Tl2Ge2S5 (C2/c): calculated and measured properties

Volume
- calculated, r²SCAN: 27.29 Å³/atom
- calculated, r2SCAN+rVV10: 26.02 Å³/atom
- expt.: 26.24 Å³/atom (diffraction)